Within PBEsol, HfGe3Si2N8 (#6) (remark: doubtful: it includes the strain energy of another functional's geometry) is found to have an enthalpy of formation of -0.6 eV per atom.

Within PBEsol, ordered Ge0.8Si0.2 (#74) is found to have a unit cell dimension a of 3.979 Å, a b of 3.979 Å, a lattice parameter c of 27.98 Å, a D_calc of 4.777 g/cm^3, an average nearest-neighbor distance of 2.424 Å and a minimum distance from Ge to its nearest neighbors of 2.409 Å.

Within GFN1-xTB (tight binding), WS3 (P6/mmm) is found to have an average volume per atom of 28 Å3/atom.

Within PBE+U, Sr2Cu2VF12 (P-1) is found to have an enthalpy of formation of -3.0 eV per atom.

Within r2SCAN, TiPtSi2 (#47) is found to have a density of states N(E) averaged over approximately EF ± 0.2 eV of 0.516 states/eV per atom and an average electron speed at the Fermi level of 4.920 10⁵ m/s.

Within SevenNet-0 (machine-learned potential), 2H-CuInO2 is found to have a G_VRH of 28.18 GPa, a Young's modulus (Voigt–Reuss–Hill average) of 78.73 GPa, an elastic modulus C11 of 162.7 GPa, an elastic modulus C12 of 85.98 GPa, an elastic modulus C13 of 100.5 GPa and an elastic modulus C33 of 296.3 GPa.

Within PBEsol, Li3TaO4 (#31) (-0.5% uniaxial strain parallel to [001]) is found to have a calculated direct gap Eg,dir of 5.487 eV. Measurements on unstrained Li3TaO4 (alloy, Fm-3m) find a smallest direct gap of 4.95 eV (diffuse reflectance).

Within PBE, MgAg2In (#225) (remark: without LO-TO splitting) is found to have a highest Γ-point phonon frequency of 195 cm^-1.

ordered Hf0.2Zr0.8N (#71) was studied in PBE, where its average volume per atom equals 12 Å3/atom.

Within PBE, SbCoO3 (#146) is found to have an enthalpy of formation of -0.9 eV per atom.

Within PBE, ordered Ca0.5Sr0.5SnO3 (#25) (remark: doubtful) is found to have a hole eff. mass (directional harmonic avg.) of 1.460 m₀.

Within r2SCAN+D4, hcp Au ((11-20) plane strained biaxially by +0.5%) (remark: doubtful) is found to have a density of states N(E) averaged over approximately EF ± 0.2 eV of 0.287 states/eV per atom.

Within r2SCAN, KScTi2O6 (#123) (remark: doubtful) is found to have a me* of 0.62 m₀.

Sr2WO5 (#62) was studied in PBEsol, where its average volume per atom equals 14 Å3/atom.

Within PBEsol, an atomically thin sheet of MnTiCl6 (biaxially strained in plane by +1.2%) is found to have a valence band maximum below the vacuum level of 6.2 eV.

CsPbCl3 (#160) was studied in RPBE, where its calculated band gap Eg equals 1.9 eV.